With MACE-MPA-0 (machine-learned potential), we obtain for In2Al5Sb4As3 (R3m, no. 160) a shear modulus (VRH average) of 23.73 GPa, a polycrystalline Young's modulus (Hill) of 61.88 GPa, an elastic constant C11 of 89.88 GPa, an elastic constant C12 of 36.17 GPa, an elastic constant C13 of 31.50 GPa and an elastic constant C33 of 95.95 GPa.

Calculations on LiAgSe (Cmme, no. 67) with MGGAC yield a hole effective mass (harmonic mean over directions) of 0.547 m0.

Calculations on In2SnS (I-42d, no. 122) (+1.5% (001) biaxial strain, out-of-plane dimension fixed) with DFT (r2SCAN) yield a lowest zone-center optical phonon frequency (negative if imaginary) of 44.65 cm^-1.

With M06-SX, we obtain for K2Zn2PAs (P-6m2, no. 187) a calculated bandgap of 1.3 eV.

With PET-OMat-S (machine-learned potential), we obtain for Ga5Al3As8 (P3m1) an E_f of -0.4 eV per atom.

With PET-OMAD-S+D3(BJ) (machine-learned potential), we obtain for antimony selenobromide (SbSeBr) (P3m1, no. 156) a mean atomic volume of 27 A^3/atom.

With r²SCAN+D3(BJ)-ATM, we obtain for Y3PdAg2 (P4/mmm, no. 123) a mean atomic volume of 23 A^3/atom.

Calculations on Mg2BN2Br (C2/c) with HSE06+BSE yield a refractive index at 589 nm including excitonic effects of 2.107.

In the lab, unstrained TaAl3 (I4/mmm) shows a volume of 15.75 Å³/atom (293 K, diffraction). With PBEsol+SOC, we obtain for D022 tantalum trialuminide (I4/mmm, no. 139) (under biaxial strain of -1.5% in the (100) plane) a mean atomic volume of 15 A^3/atom.

Calculations on BaIrGe (P4/nmm) (-3% biaxial strain in the (001) plane) with hybrid DFT (HSE06) (remark: without LO-TO splitting) yield an ω_max(Γ) of 259 cm^-1.

Calculations on TaNiGa (F-43m, no. 216) with DFT-PBEsol (remark: doubtful: the gap is so narrow that the bands may be inverted) yield a hole effective mass (harmonic mean over directions) of 0.184 m0.

Calculations on PtRh (P-6m2) with HISS yield a density of states N(E) averaged over approximately E_F ± 0.2 eV of 0.834 states/eV per atom and an average band velocity magnitude at E_F of 6.399 10⁵ m/s.

With HLE17, we obtain for K2CdZnF6 (Fm-3m, no. 225) an electron effective mass of 0.54 m0.

Calculations on InGa3Te2Se2 (R3m) (+0.5% biaxial strain in the (0001) plane) with HSE06+D3(BJ) yield a lowest zone-center optical phonon frequency (negative if imaginary) of 23.98 cm^-1.

Calculations on Sc3AsS2 (C2/m, no. 12) with DFT (r2SCAN) yield a mean atomic volume of 19 A^3/atom.

With AM05+U, we obtain for Cu2NiSiO4 (P2/m, no. 10) (ε_[001] = +1.6%, uniaxial) a maximum local spin moment of 1.741 μB, a strain energy E_s of 1.742 meV per atom and an axial stress under uniaxial loading (tensile positive) of 3.846 GPa.